Simulation summary

Crystal; Space group; System; Functional; Remark; Bulk modulus K [GPa]; experiment
CoPt2Ni; Pmm2, #25; -; EAM (force field); -; 219; -
YAlO3; R32, #155; -; DFT (PBEsol); -; 182; YAlO3 (GdFeO3-type perovskite, Pnma): bulk modulus = 192 GPa (isothermal, from high-pressure compression)
rock-salt ZrN; -; -; PET-OMAD-S (machine-learned potential); -; 241; bulk modulus = 216 GPa (single crystal, from measured single-crystal elastic constants)
Y2ScInN4; R3m; -; PET-OMat-S+D3(BJ) (machine-learned potential); -; 169; -
face-centered cubic Zr; -; -; r2SCAN meta-GGA; -; 90; Zr (hcp, P63/mmc): bulk modulus = 89.8 GPa (polycrystal, 298 K)
ordered W0.5Mo0.5N; Pmm2, #25; -; DFT (PBE); -; 355; -
ordered Sn0.5Ge2.5N4; F-43m, #216; -; PET-MAD-S 1.6 (machine-learned potential); -; 222; -
Fe3PtNi3; R3m, #160; -; EAM (force field); -; 149; -
MoPb2; P6222; -; DFT-LDA; -; 113; -
Al6N5P; Cm, #8; -; PET-OMat-S (machine-learned potential); -; 156; -
La2FeAlO6; P4/mmm, #123; -; CHGNet 0.3.0 (machine-learned potential); -; 164; -
ZrTaGe2; Pmmm, #47; -; PET-MAD-S 1.6 (machine-learned potential); -; 130; -
TiGe2O6; C2, #5; -; SevenNet-l3i5 (machine-learned potential); -; 22; -
InAl3Sb4; P-4m2; -; DFT-LDA; -; 54; -
ordered W0.25Mo0.75N; P-3m1, #164; -; PET-OMat-S (machine-learned potential); -; 357; -
ordered CdSe0.25Te0.75; P-4m2, #115; -; DFT (PBEsol); -; 44; -
ordered InAs0.75P0.25; P-43m, #215; -; DFT (PBE); -; 51; -
TiGe; F-43m, #216; on the lattice of PbGe; r2SCAN meta-GGA; -; 18; -
YSc2In3N6; I4mm, #107; -; PET-OMAD-S (machine-learned potential); -; 177; -
In2BP2As; Imm2, #44; -; DFT-LDA; -; 85; -
ordered ZnGa0.5In1.5O4; R-3m, #166; -; DFT (PBEsol); -; 155; -
In2AlN3; Immm, #71; on the lattice of Sc2AlN3; SevenNet-l3i5+D3(BJ) (machine-learned potential); -; 321; -
Ba2CaTeO6; I4/m; -; PET-OMAD-S (machine-learned potential); doubtful: the cell is unstable against strain in DFT; 109; -
ordered W0.25Mo0.75Te2; P-6m2, #187; -; rVV10; -; 40; -
Li; Fm-3m, #225; -; MACE-MPA-0 (machine-learned potential); -; 13; Li (Im-3m): bulk modulus = 11.5 GPa (compressibility)
paraelectric LiNbO3; -; -; DFT (PBEsol); -; 152; LiNbO3 (R3c): bulk modulus = 112 GPa
AlB2-type WB2; -; -; PET-OMAD-S (machine-learned potential); -; 307; WB2 (P63/mmc): bulk modulus = 349 GPa (powder, ultrasonic)
ordered Cd0.5Zn0.5S; P3m1, #156; -; DFT (PBEsol); -; 67; -
Al3PAsSb; P3m1; -; PBEsol+D3; -; 69; -
In4PSb3; Pmm2; -; PET-MAD-S 1.6 (machine-learned potential); -; 47; -
ordered AlP0.5As0.25Sb0.25; Cm, #8; -; DFT (PBEsol); -; 73; -
TaWAl6; P4/mmm, #123; -; DFT (PBE); -; 132; -